Calculations on orthorhombic TiZr2Ta5Si4 (Cmm2, orthorhombic) with MACE-MPA-0 (machine-learned potential) yield a shear modulus (Hill average) of 98.11 GPa, a Young's modulus (Hill average) of 250.1 GPa, a Poisson's ratio (Hill average) of 0.275, a longitudinal speed of sound in a polycrystal of 5.554 km/s, a transverse speed of sound in a polycrystal of 3.096 km/s and an elastic Debye temperature of 400.2 K. With r2SCAN+rVV10, we obtain for orthorhombic VW3S8 (Imm2, orthorhombic) (remark: doubtful: it includes the strain energy of another functional's geometry) an energy of formation of -0.99 eV per atom. Calculations on a free-standing 2D crystal of In3AlGa2Se6 (biaxial in-plane strain ε = +4.8%) with GGA-PBEsol yield a hole mass (harmonic mean over directions) of 1.588 m_e, an energy relative to the unstrained cell of 32.26 meV/atom and a mean in-plane stress, positive in tension of 3.051 N/m. With GGA-PBE, we obtain for tetragonal ZrNbO4 (P4/mmm, tetragonal) (uniaxial [001] strain of +2.4%) a lattice constant a of 3.571 Å, a lattice constant c of 5.149 Å, a density of 6.275 g/cm³, a mean distance to the nearest neighbour of 2.191 Å, a shortest distance from O to its first shell of neighbours of 2.187 Å and a longest distance from O to its first shell of neighbours of 2.625 Å. With rigid-ion Morse (force field), we obtain for ZrO2 (P42/nmc) (-1.2% biaxial strain in the (001) plane) (remark: doubtful) a volume of 10.8 Å³ per atom. Experiment gives unstrained ZrO2 (P42/nmc) a volume of 11.13 Å³/atom (diffraction). With GGA-PBEsol, we obtain for WP (I41md) (+3% uniaxial strain along [100], other dimensions held) a mean distance to the nearest neighbour of 2.476 Å, a shortest distance from W to its first shell of neighbours of 2.474 Å and a longest distance from W to its first shell of neighbours of 2.485 Å. Calculations on trigonal HfSnS2Se2 (P3m1, trigonal) ((0001) in-plane biaxial strain of -3%) with PBE+D3(BJ) yield a strain normal to the (0001) plane of 1.475 %. Calculations on FeCoB2 (P21/m) (+0.75% uniaxial strain along [010]) with GGA-PBE yield a net moment of 0.26 μB per atom. With WC, we obtain for rock salt VN a density of states at the Fermi level of 0.922 states/eV per atom and a mean Fermi velocity of 4.264 10⁵ m/s. With rev-vdW-DF2, we obtain for orthorhombic InAl (Cmmm, orthorhombic) a calculated band gap of 0.00 eV. With r2SCAN+D3(BJ), we obtain for orthorhombic W2TiMoSe8 (Pmm2, orthorhombic) (at 1 GPa) a density of states within about 0.4 eV of the Fermi level of 0.244 states/eV per atom. With PET-OMat-S+D3(BJ) (machine-learned potential), we obtain for wurtzite InN (P63mc) a shear modulus (Hill average) of 57.97 GPa, a Young's modulus (Hill average) of 151.2 GPa, an elastic constant C11 of 213.3 GPa, an elastic constant C12 of 97.23 GPa, an elastic constant C13 of 83.26 GPa and an elastic constant C33 of 207.1 GPa. As measured, it has a C12 of 104 GPa (wurtzite, 300 K). As measured, InN (P63mc) has a C11 of 225 GPa (film, grazing-incidence inelastic x-ray scattering), a C13 of 108 GPa (film, grazing-incidence inelastic x-ray scattering) and a C33 of 265 GPa (film, grazing-incidence inelastic x-ray scattering). Calculations on orthorhombic Hf2GaAl (Cmmm, orthorhombic) with LDA yield a density of states within about 0.2 eV of the Fermi level of 0.690 states/eV per atom and a mean Fermi velocity of 4.523 10⁵ m/s. With GGA-PBEsol, we obtain for orthorhombic GeF2 (Pnma, orthorhombic) (remark: without LO-TO splitting) a top optical phonon of 510 cm⁻¹. Calculations on cubic BaSrHfTiO6 (F-43m, cubic) with MACE-MPA-0+D3(BJ) (machine-learned potential) yield a volume of 13.3 Å³ per atom. With MACE-MPA-0 (machine-learned potential), we obtain for tetragonal HfTi4N5 (I4/m, tetragonal) (uniaxial [001] strain of +1%) an energy relative to the unstrained cell of 1.470 meV/atom and a uniaxial stress, positive in tension of 4.570 GPa. Calculations on AsTaO4 (Pmn21) with GGA-PBEsol yield a volume of 12.7 Å³ per atom. Calculations on MgZn4S5 (I-4) with r²SCAN yield a lattice constant a of 8.602 Å, a lattice constant c of 5.448 Å, a density of 3.675 g/cm³ and a mean distance to the nearest neighbour of 2.345 Å. Calculations on NbWMo2Se8 (P3m1) (at 4 GPa) with GFN1-xTB (tight binding) yield a volume of 17.8 Å³ per atom. With PET-OMAD-S (machine-learned potential), we obtain for rhombohedral Ge4TeSe3 (R3m, rhombohedral) (at 4 GPa) a volume of 21.7 Å³ per atom. Calculations on orthorhombic Nb2CSi (Pmmn, orthorhombic) (at 3 GPa) with GGA-PBEsol yield a density of states within about 0.2 eV of the Fermi level of 0.603 states/eV per atom. Calculations on tetragonal In2GaAl3P6 (P-4m2, tetragonal) ((110) in-plane biaxial strain of -1%) with GFN1-xTB (tight binding) yield an energy relative to the unstrained cell of 1.365 meV/atom and a mean in-plane stress, positive in tension of -0.975 GPa. With GGA-PBEsol, we obtain for WO3 (P4/nmm) (-1.5% biaxial strain in the (100) plane, other dimensions held) an energy relative to the unstrained cell of 8.944 meV/atom and a mean in-plane stress, positive in tension of -6.681 GPa. Calculations on brookite TiO2 (-3% axial strain along [001] at fixed cross-section) with GFN1-xTB (tight binding) yield a hole mass (harmonic mean over directions) of 3.725 m_e, an energy relative to the unstrained cell of 7.017 meV/atom and a uniaxial stress, positive in tension of -8.124 GPa. Experimentally, unstrained TiO2 (anatase, I41/amd) has a hole mass of 0.8 m_e (298 K).